[PW91] C10GeSi8Sn in C222 (remark: doubtful: it includes the strain energy of another functional's geometry): energy of mixing from SnSi4C5 and GeSi4C5 in the I-4m2 structure = 3.926 meV/atom
[PBEsol+D3(BJ)] Sb2Te3 in R-3m, sheet, 3 layers: electron affinity = 4.40 eV
[GGA-PBEsol] Ti2Al5 in R-3m, neutral Al vacancy (site 3 of 3), 28-atom cell: mean outward shift of the defect site's first shell of neighbours = -0.039 Å, largest shift of a host atom = 0.079 Å
[GLLB-SC] BrCl2ISr2 in P-6m2: computed band gap = 6.75 eV
[vdW-DF-cx] (10-10)-oriented BiLi5 surface in R32, 9.1 Å thick: density of states within about 0.2 eV of the Fermi level = 0.372 states/eV per atom
[r2SCAN+D3(BJ)] MoS4Ti in P-6m2, V_S[0] (next to 3 Mo), cell size N_atoms = 24: density of states within about 0.4 eV of the Fermi level = 0.286 states/eV per atom
[SevenNet-0 (machine-learned potential)] (1 1 0)-oriented rock-salt NZr surface, 9.6 Å thick: surface energy = 2.06 J/m²
[r2SCAN+D4] skippenite (Bi2Se2Te), 2D sheet, thickness of 3 layers: computed smallest direct gap = 0.913 eV; vs experimental value: bulk Bi2Se2Te (alloy, R-3m): band gap 0.25 eV (ARPES at 10-80 K)